DFT results

Crystal & Symmetry & System & Method & Remark & Result & lab value \\
\hline
LaSc₂N₃ & P3̄m1 & - & MACE-MPA-0+D3(BJ) (machine-learned potential) & without LO-TO splitting & top zone-centre optical mode 596 cm^-1 & - \\
TaWNb2P4 & Amm2 & - & revTPSS & - & density of electronic states g(E) within roughly 0.2 eV on either side of the Fermi level 0.311 states/eV per atom & - \\
Ta₂NbN₃ & P6̄ & (101̄0) in-plane biaxial strain of -2% & revTPSS & doubtful: the average over energy may be far from the value at the Fermi level itself, and can even change the other way & density of electronic states g(E) within roughly 0.2 eV on either side of the Fermi level 0.102 states/eV per atom & - \\
Ta₄WVC₆ & P3m1 & ε_biax = -3.6% in the (0001) plane, all other strains zero & rev-vdW-DF2 & - & density of electronic states g(E) within roughly 0.4 eV on either side of the Fermi level 0.342 states/eV per atom; total energy per atom referenced to zero strain 71.96 meV per atom; direction-averaged in-plane stress σip (positive for tension) -33.73 GPa & - \\
Ru₃Co & Imm2 & uniaxially strained by -1.5% along [010] & GGA-PBEsol & - & magnetization M 0.17 Bohr magnetons per atom & - \\
ZrPtS₄ & P2/m & uniaxially strained by -1.2% along [010] & PBE+D3(BJ) & - & total energy per atom referenced to zero strain 1.370 meV per atom; uniaxial stress (tension positive) -1.813 GPa & - \\
LaCeBr₆ & P6̄ & uniaxially strained by +3% along [0001] & GGA-PBE & - & length of lattice vector a 8.060 Å; c-axis length 4.543 Å; calculated density 4.928 g/cc; average distance from each atom to its closest neighbor 3.107 Å; shortest La–X distance (X in the first shell) 3.114 Å; d_max from La to its first coordination shell 3.195 Å & - \\
HfTi₃Si₂Ge₂ & Pm & P = 1.5 GPa & GGA-PBEsol & - & density of electronic states g(E) within roughly 0.2 eV on either side of the Fermi level 0.281 states/eV per atom & - \\
rosiaite-type strontium metaantimonate & - & uniaxially strained by -3% along [0001] & PBE+D3(BJ) & - & total energy per atom referenced to zero strain 3.217 meV per atom; uniaxial stress (tension positive) -2.220 GPa & - \\
KScHf₂O₆ & Amm2 & - & GGA-PBEsol & doubtful & CBM effective mass 1.86 m_0 & - \\
LaNdB₄C₄ & P4/m & - & MACE-MPA-0 (machine-learned potential) & - & polycrystalline shear modulus in the Voigt-Reuss-Hill approximation 101.0 GPa; E_VRH 259.1 GPa; second-order elastic constant C11 454.1 GPa; second-order elastic constant C12 230.7 GPa; second-order elastic constant C13 83.13 GPa; second-order elastic constant C33 241.5 GPa & - \\
Hg5S3SeTe & R3m & -4.5% biaxial strain in the (0001) plane & PBE+D3 & - & average volume per atom 27.1 Å3/atom & - \\
AuCrTe₂ & P3̄m1 & - & rSCAN & - & density of electronic states g(E) within roughly 0.2 eV on either side of the Fermi level 0.338 states/eV per atom; Fermi velocity averaged over the Fermi surface 5.583 10⁵ m/s; spin polarization around the Fermi energy 35.19 %; maximum spin magnetic moment on a single atom 3.500 μ_B & - \\
VMnFe₄ & P6̄m2 & (0001) in-plane biaxial strain of +1.5% & WC & doubtful & maximum spin magnetic moment on a single atom 3.102 μ_B & - \\
mercuric sulfide (HgS) & P6₃mc & - & SCAN & doubtful: it includes the strain energy of another functional's geometry & ΔEf -0.16 eV atom⁻¹ & HgS (P3121): formation enthalpy = -0.302 eV/atom (298 K, red form) \\
SnGeSi₆ & Pm & uniaxially strained by -0.75% along [010] & GGA-PBEsol & - & d_max from Ge to its first coordination shell 2.564 Å; average strain perpendicular to the loading direction 0.165 % & - \\
Sr3Ti2SnO9 & P4/mmm & -1.2% uniaxial strain along [100] & MACE-MPA-0 (machine-learned potential) & - & total energy per atom referenced to zero strain 1.512 meV per atom; uniaxial stress (tension positive) -3.213 GPa & - \\
H-LaBO3 & P21/m & - & GGA-PBE & - & hole effective mass (harmonic mean over directions) 1.431 m_0 & - \\
CdPTe3 & C2/m & -0.75% uniaxial strain along [100] & PBE+D3(BJ) & - & length of lattice vector a 6.929 Å; b lattice parameter 12.13 Å; c-axis length 7.430 Å; calculated density 5.862 g/cc; average distance from each atom to its closest neighbor 2.528 Å; shortest Cd–X distance (X in the first shell) 2.997 Å & - \\
cubic Laves phase LaAl2 & Fd-3m & at 1.5 GPa & r²SCAN & - & average volume per atom 21.9 Å3/atom & - \\
MgNiZn & Imma & P = 12 GPa & DFT-LDA & - & density of electronic states g(E) within roughly 0.2 eV on either side of the Fermi level 0.399 states/eV per atom & - \\
ZrPtGe & P4̄3m & - & GGA-PBE & - & calculated electronic band gap 0.00 eV & - \\
ZrS2 & - & sheet, +1% biaxial strain in its plane & GGA-PBE & - & calculated electronic band gap 1.31 eV & - \\
Re₂Si & P6₃/mmc & - & MACE-MPA-0 (machine-learned potential) & - & average volume per atom 13.9 Å3/atom & - \\
TiNbRu₄Al₂ & P4/mmm & (001) in-plane biaxial strain of -2% & vdW-DF & - & average volume per atom 14.6 Å3/atom & - \\
Ti₈Si₅Ge₃ & Pm & - & MACE-MPA-0 (machine-learned potential) & - & minimum optical phonon frequency ω_min at the Γ point (imaginary modes negative) 42.62 cm^-1 & - \\
SnSi3Ge4 & Amm2 & +2.4% biaxial strain in the (010) plane & HSE & - & calculated Eg (direct) 0.309 eV & - \\
A-type yttrium(III) oxide & P3̄m1 & fixed Gd₂O₃ cell & GGA-PBEsol & - & calculated electronic band gap 3.98 eV & unstrained Y2O3 (Ia-3): band gap = 5.6 eV (approximate value) \\
CdLaScO₄ & I4mm & - & SevenNet-l3i5+D3(BJ) (machine-learned potential) & - & ΔEf -2.28 eV atom⁻¹ & - \\
Sn₃Ge₂SiN₈ & C2/m & - & GGA-PBEsol & - & shortest N–X distance (X in the first shell) 1.936 Å; d_max from N to its first coordination shell 2.136 Å & - \\
HfSnSSe3 & P3m1 & - & DFT-LDA & - & average volume per atom 23.2 Å3/atom & - \\
rocksalt silver(I) chloride & Fm3̄m & - & r2SCAN+rVV10 & - & average volume per atom 20.8 Å3/atom & volume = 21.33 Å³/atom (diffraction) \\